First-principles data

GaWTaB$_2$ (space group Pmmn, #59) was studied in r²SCAN, where its atomic volume equals 11.4 Å³ per atom. Within r2SCAN+U, Mn$_4$HgY$_2$Te$_4$O$_{24}$ (space group P$\bar{1}$, #2) is found to have an atomic volume of 12.5 Å³ per atom. Within r²SCAN, Hf$_3$MgB$_8$ (space group P6/mmm, #191) is found to have an atomic volume of 9.8 Å³ per atom. Zn$_4$Se$_3$F$_2$ (space group I4$_1$/amd, #141) was studied in r2SCAN+rVV10, where its atomic volume equals 19.4 Å³ per atom. Within r²SCAN, Mo$_2$ZrO$_6$ (space group P2$_1$/c, #14) is found to have an atomic volume of 11.6 Å³ per atom. Within r²SCAN, B$_5$C$_2$N$_5$ (space group Pmma, #51) is found to have an atomic volume of 9.5 Å³ per atom. CoMoGe (space group F$\bar{4}$3m, #216) was studied in r²SCAN, where its atomic volume equals 14.6 Å³ per atom. Within HSE06+D3, BiAuS2 (space group Pnma) is found to have an atomic volume of 23.6 Å³ per atom. Within HSE06, K$_6$Si$_2$H$_5$S$_4$F (space group C2, #5) is found to have an atomic volume of 23.0 Å³ per atom. W$_3$O$_{12}$S (space group P2$_1$/c, #14) was studied in HSE06+D3, where its atomic volume equals 12.7 Å³ per atom. Zn$_5$S$_3$F$_4$ (space group P$\bar{4}$m2, #115) was studied in r2SCAN+rVV10, where its atomic volume equals 16.2 Å³ per atom. Within r2SCAN+rVV10, BiLa$_7$O$_{12}$ (space group Pa$\bar{3}$, #205) is found to have an atomic volume of 18.1 Å³ per atom. Ga$_4$As$_2$O$_9$ (space group Cccm, #66) was studied in r²SCAN, where its atomic volume equals 12.0 Å³ per atom. PdCa$_{27}$C$_{27}$Se$_8$ (space group P$\bar{6}$m2, #187) was studied in B3LYP, where its atomic volume equals 19.5 Å³ per atom. Mg$_3$Cs$_4$F$_{10}$ (space group I4/mmm, #139) was studied in r2SCAN+rVV10, where its atomic volume equals 15.9 Å³ per atom. As measured, Mg3Cs4F10 (Cmce) has a volume of 17.97 Å³/atom (293 K, diffraction). Within r2SCAN+rVV10, TaSe2 (space group Ama2) is found to have an atomic volume of 23.2 Å³ per atom. In experiments on TaSe2 (P63/mmc), the volume is 21.67 Å³/atom (diffraction). Within PBEsol, TaTi$_2$O$_2$N (space group Amm2, #38) is found to have an atomic volume of 10.4 Å³ per atom. Hf$_5$Ge$_3$Si (space group P6$_3$/mcm, #193) was studied in r²SCAN, where its atomic volume equals 18.1 Å³ per atom. Within r2SCAN+rVV10, Tl4In3AlS8 (space group P63/mmc) is found to have an atomic volume of 22.9 Å³ per atom. Within r2SCAN+rVV10, Ac$_4$Si$_2$AsO$_8$Br (space group P2$_1$/m, #11) is found to have an atomic volume of 17.5 Å³ per atom. Within r²SCAN, Sc2Zr3Pb2B8 (space group P-3m1) is found to have an atomic volume of 13.4 Å³ per atom. AlNi$_7$ (space group Fm$\bar{3}$m, #225) was studied in r²SCAN, where its atomic volume equals 10.8 Å³ per atom. Within r²SCAN, CuNiO2 (space group I41/amd) is found to have an atomic volume of 9.3 Å³ per atom. ilmenite-type silver bismuthate was studied in r²SCAN, where its atomic volume equals 14.7 Å³ per atom. Measurements on it find a volume of 14.81 Å³/atom (diffraction). ZnTi$_5$Sb$_3$ (space group P6$_3$/mcm, #193) was studied in r2SCAN+rVV10, where its atomic volume equals 17.5 Å³ per atom. Al$_4$Be$_{15}$O$_{21}$ (space group Cm, #8) was studied in r²SCAN, where its atomic volume equals 7.4 Å³ per atom. KSH (space group P21/m) was studied in HSEsol, where its atomic volume equals 22.5 Å³ per atom. Within r2SCAN+rVV10, SnCuNaTe$_2$ (space group Pnma, #62) is found to have an atomic volume of 26.2 Å³ per atom. Within r²SCAN, Th$_3$La$_5$Ge$_6$ (space group P1, #1) is found to have an atomic volume of 28.4 Å³ per atom. Ti13Se12S14 (space group P-3m1) was studied in LDA, where its atomic volume equals 18.3 Å³ per atom. anatase titanium(IV) oxide (space group I4$_1$/amd, #141) was studied in HSE06, where its atomic volume equals 11.3 Å³ per atom. As measured, it has a volume of 11.17 Å³/atom (diffraction). Within r²SCAN, Ti$_{26}$Nd$_4$N$_{39}$ (space group C2/m, #12) is found to have an atomic volume of 12.2 Å³ per atom.